Simulation summary

At the optPBE-vdW level, Mg2SiTe4 in I-42m shows a B0 of 24 GPa.
According to MGGAC, Ag2ZnAsSeS3 in Cc (remark: doubtful: the cells may differ in a second way, such as a distortion that only some of them made, so their differences needn't come from the stated change) has a calculated energy gap of 0.0 eV.
At the rev-vdW-DF2 level, Hf2ZrNbS8 in P3m1, trigonal (at 8 GPa) shows a mean atomic volume of 19 Å³/atom.
According to MS-PBEl, SrAuIn in Pnma, orthorhombic has a calculated energy gap of 0.0 eV.
According to HSE06+D3(BJ), C7H9NO6S in P-1 (at 1.5 GPa) has a calculated energy gap of 4.0 eV.
At the PBEsol level, fergusonite YNbO4 in C2/c (-1.5% biaxial strain in the (010) plane) shows an elastic strain energy of 6.269 meV atom⁻¹ and an average in-plane normal stress (+ tensile, − compressive) of -5.485 GPa.
According to HSE06, Ti4C2PSe in P-6m2, hexagonal has an electronic density of states near the Fermi level (within about 0.2 eV) of 0.286 states/eV per atom, a G_VRH of 145.8 GPa, a Young's modulus E in the Hill approximation of 350.3 GPa, an elastic stiffness c11 of 355.1 GPa, an elastic stiffness c12 of 97.60 GPa and an elastic stiffness c13 of 115.8 GPa.
According to MACE-MPA-0 (machine-learned potential), LiBa2CuO4 in P4/mmm, tetragonal has an E_form of -1.9 eV/atom.
According to LDA, H5NCl2 in Imm2, orthorhombic has a B0 of 27 GPa.
At the r2SCAN+D3(BJ) level, ordered WSSe0.5Te0.5 in P3m1, trigonal (-3% biaxial strain in the (0001) plane) shows an elastic strain energy of 30.75 meV atom⁻¹ and an average in-plane normal stress (+ tensile, − compressive) of -8.493 GPa.
At the LDA level, C6H15Cl3CuN2O in Pna2_1, orthorhombic (at 0.5 GPa) (remark: doubtful: the run may have ended in a false, metastable or unconverged electronic or spin state) shows a largest single-site spin moment (m_max) of 0.000 μB.
According to TM, Ni3Mg in I4/mmm (on the lattice of Pd3Mg) has a mean carrier speed at the Fermi energy of 2.094 10⁵ m/s, a near-EF spin polarization of -68.39 % and a largest single-site spin moment (m_max) of 0.738 μB.
According to TASK, BaCa3Zn2N2As2 in Pm has a hole effective mass mh* harmonically averaged over directions of 0.310 m₀.
At the WC level, WIr2Co in I4/mmm, tetragonal (spins up-down-up-down) shows an electronic density of states near the Fermi level (within about 0.4 eV) of 1.045 states/eV per atom, a largest single-site spin moment (m_max) of 0.000 μB and a total energy relative to the calculation initialised with parallel magnetic moments of 42.64 meV per Co atom.
According to r²SCAN, PdSiSe in Pca2_1, orthorhombic has a B0 of 115 GPa.
At the rVV10 level, C5H8F4N2O in C2/c (+1.5% biaxial strain in the (001) plane, other dimensions held) shows an elastic strain energy of 0.418 meV atom⁻¹ and an average in-plane normal stress (+ tensile, − compressive) of 0.485 GPa.
According to HSE06, ZnAl2S2TeSe in P1 has a strong optical absorption onset E_onset at 10 μm⁻¹ of 4.010 eV, a reflectance (589 nm) of 17.60 %, a real refractive index (589 nm) of 2.445, an extinction coefficient k at 589 nm of 0.000, a real refractive index (193 nm) of 2.756 and an extinction coefficient k at 193 nm of 1.748.
At the rev-vdW-DF2 level, ordered Sn0.75Si0.25SSe in P2/m, monoclinic (+0.75% biaxial strain in the (100) plane) shows an electron effective mass m* of 0.34 m₀.
According to PBEsol, BaLa2Pt in R-3m, rhombohedral has a Debye temperature from elastic constants of 106.7 K.
At the PBEsol+D3(BJ) level, Ba2SbBr in R-3m shows a lowest optical phonon frequency at Γ (imaginary shown as negative) of 85.13 cm^-1.
According to r2SCAN+D3(BJ), TiAsSe4 in P2/m, monoclinic has an electronic density of states near the Fermi level (within about 0.2 eV) of 0.424 states/eV per atom.
According to PET-OMAD-S (machine-learned potential), CdMg4S3Te2 in Imm2 has an E_form of -1.0 eV/atom.
According to TASK, ordered Rb0.5Cs0.5AgTe in P-3m1, trigonal has an electron effective mass m* of 0.15 m₀.
At the MACE-MPA-0 (machine-learned potential) level, ordered SrTa0.5Nb0.5NO2 in P4cc, tetragonal shows a polycrystalline shear wave velocity of 3.645 km s⁻¹ and a Debye temperature from elastic constants of 504.2 K.
At the HSE06 level, V2WSiGe5 in P1 (-3.6% uniaxial strain along [010], other dimensions held) shows a calculated energy gap of 0.0 eV.
At the HISS level, Hf2ZrO in Cc (+1% biaxial strain in the (001) plane) shows a calculated energy gap of 0.0 eV.
At the PBEsol level, 2H delafossite CuGaO2 (-1% uniaxial strain along [0001]) shows an elastic strain energy of 1.518 meV atom⁻¹ and a uniaxial stress (tension positive) of -4.300 GPa.
At the HSE06 level, ordered Cs0.5Rb0.25K0.25CdP in C2/m, monoclinic (+1% biaxial strain in the (010) plane) shows a calculated smallest direct gap of 0.937 eV.
At the PBEsol level, Ti2TaMoC3 in P-1, triclinic (P-1 order with 80% unlike pairs) shows an electronic density of states near the Fermi level (within about 0.4 eV) of 0.428 states/eV per atom.
At the r2SCAN+rVV10 level, HgO in P3_221, trigonal shows a mean atomic volume of 16 Å³/atom. In the lab, HgO (Imm2) shows a volume of 16.13 Å³/atom (diffraction).
According to PET-OMAD-S (machine-learned potential), TiPd2 in I4/mmm, tetragonal (at 20 GPa) has a mean atomic volume of 14 Å³/atom.
According to mBEEF, La2Ni4GaAl3 in P-4m2 has a mean atomic volume of 17 Å³/atom.